Computed values

When ordered GaSe$_{0.625}$S$_{0.375}$ (space group P3m1) (-1% (0001) biaxial strain) is calculated with HSE06@PBE, the calculated band gap E$_g$ is 2.1 eV.

We ran HSE06 hybrid DFT on Sr$_3$SiO (space group Imma) (+0.5% (100) biaxial strain) and found that its calculated band gap E$_g$ is 0.6 eV. In experiments on Sr3SiO (Pnma), the optical gap is 0.84 eV (from a Tauc plot for a direct gap, at room temperature, by diffuse reflectance, on a pressed powder).